Calculated properties

| Compound | Space group | Case | Method | Remark | Result | experimental value |
|---|---|---|---|---|---|---|
| indium zirconium selenide (In2ZrSe3) | P21/m | ε_biax = -2.4% in the (010) plane | r²SCAN+rVV10 | - | unit-cell parameter a 7.957 Å; length of lattice vector b 3.895 Å; c-axis lattice parameter 10.19 Å; theoretical density 5.919 g/cm³; nearest-neighbor distance averaged over all atoms 2.767 Å; minimum first-shell coordination distance d_min of In 2.917 Å | - |
| Ca4ZnO5 | I4 | - | MACE-MPA-0 (machine-learned potential) | - | lowest q = 0 optical phonon frequency ν_opt (minus sign if imaginary) 92.38 cm-1 | - |
| indium gallium aluminum nitride (In2GaAlN4) | Amm2 | +1% [100] uniaxial strain, lateral dimensions fixed | revTPSS | - | calculated smallest direct gap 0.472 eV | - |
| TaNb11 | Immm | +1% biaxial strain in the (010) plane | r2SCAN | - | unit-cell parameter a 4.708 Å; length of lattice vector b 9.246 Å; c-axis lattice parameter 9.969 Å; theoretical density 9.206 g/cm³; nearest-neighbor distance averaged over all atoms 2.836 Å; minimum first-shell coordination distance d_min of Nb 2.828 Å | - |
| Pb2Hg6Se4Te3S | Fmm2 | in the Pb2Cd6Se4Te3S lattice | r2SCAN | doubtful | m_h* (harmonic average over directions) 0.374 mₑ | - |
| K4CdAs2 | R-3m | - | LAK | doubtful: it includes the strain energy of another functional's geometry | formation enthalpy -0.54 eV/atom | - |
| gahnite (zinc aluminate) | - | uniaxial strain ε = -0.5% along [110] | PET-OMat-S (machine-learned potential) | - | atomic volume 9.7 A^3/atom | unstrained ZnAl2O4 (Fd-3m): volume 9.44 Å³/atom (diffraction) |
| Nb3Mo5 intermetallic | Imm2 | - | HSE06 | - | formation enthalpy -0.12 eV/atom | - |
| KRb3Li4Te4 | I4mm | - | r2SCAN | - | effective mass of electrons 0.26 mₑ | - |
| chromium germanide (Cr3Ge) | Pm-3n | - | r2SCAN | - | unit-cell parameter a 4.539 Å; theoretical density 8.119 g/cm³; nearest-neighbor distance averaged over all atoms 2.336 Å; minimum first-shell coordination distance d_min of Ge 2.537 Å; first-shell Ge bond distance (max.) 2.537 Å | a = 4.623 Å (β-W type), density 7.68 g/cm³ (cubic) |
| C6H6Cl6FeO9Ru2 | P-1 | at 1 GPa | DD-RSH-CAM | - | largest on-site spin moment 3.663 μB | - |
| Ba2Sr2Se3Te | Pmmm | ε_biax = +2% in the (001) plane | r2SCAN | - | calculated smallest direct gap 2.297 eV | - |
| potassium niobium selenide (KNbSe2) | P63/mmc | - | GW (G0W0 from PBEsol) | - | calculated smallest direct gap 1.495 eV | - |
| yttrium aluminum oxide (Y3AlO6) | R3 | at 9 GPa | r2SCAN | - | calculated smallest direct gap 5.307 eV | - |
| Y2Cu2In intermetallic | P4/mbm | uniaxial strain ε = +2.4% along [110] | HSE06 | - | average DOS within approximately ±0.2 eV of the Fermi level 0.641 states/eV per atom; σ_uniaxial (tensile > 0) 1.649 GPa | - |
| Fe3Si2 | R-3m | - | r2SCAN | doubtful: it includes the strain energy of another functional's geometry | formation enthalpy -0.15 eV/atom | - |